Simulation summary

| formula | space group | case | theory | remark | volume [Å³/atom] | expt. |
|---|---|---|---|---|---|---|
| chalcopyrite CuAlS2 | I-42d, #122 | uniaxial strain ε = -1% along [100] | DFT (PBE) | - | 18.7 | unstrained CuAlS2 (I-42d): volume = 18.38 Å³/atom (diffraction) |
| Al3BSb4 | P-43m | -3% uniaxial strain along [001] | SevenNet-0 (machine-learned potential) | - | 26.5 | - |
| Ga4Se3S | P3m1, #156 | - | PET-OMat-S+D3(BJ) (machine-learned potential) | - | 23.7 | - |
| PbTaO3 | Pm-3m, #221 | - | DFT (PBE) | - | 13.6 | - |
| CsVBr3 | P63/mmc, #194 | - | DFT (PBEsol) | doubtful | 30.9 | volume = 31.36 Å³/atom (diffraction) |
| Ga4TeSe2S | P3m1 | +1% uniaxial strain along [11-20] | SevenNet-l3i5+D3(BJ) (machine-learned potential) | - | 25.5 | - |
| Zr3N2O3 | Cmc21, #36 | - | MACE-MPA-0 (machine-learned potential) | - | 14.8 | - |
| hexagonal GeSb4Te7 | - | - | r²SCAN+rVV10 | - | 31.7 | - |
| Ag2CoFeF7 | Ima2, #46 | - | PBE+U | - | 14.1 | - |
| TiSi2O6 | C2 | - | DFT (PBE) | - | 15.3 | - |
| YInGa2N4 | Pmmm, #47 | pressure: 5 GPa | PET-MAD-S 1.6 (machine-learned potential) | - | 11.4 | - |
| CdCoO3 | P4/mmm | at 8 GPa | DFT (PBEsol) | - | 9.8 | - |
| TaV6N7 | R-3, #148 | - | DFT (PBEsol) | - | 8.9 | - |
| KBe2BO3F2 | R-3c | - | DFT (r2SCAN) | - | 11.6 | volume = 11.75 Å³/atom (291 K, diffraction) |
| ZrTiGe2 | Amm2, #38 | - | DFT-LDA | - | 16.6 | - |
| rutile VO2 | P42/mnm, #136 | - | DFT (PBEsol) | - | 9.7 | volume = 9.77 Å³/atom (diffraction) |